With optB88-vdW, we obtain for cubic Cr3Si in Pm-3n a volume of 11.4 Å³/atom. Experimentally, it has a volume of 11.81 Å³/atom (diffraction).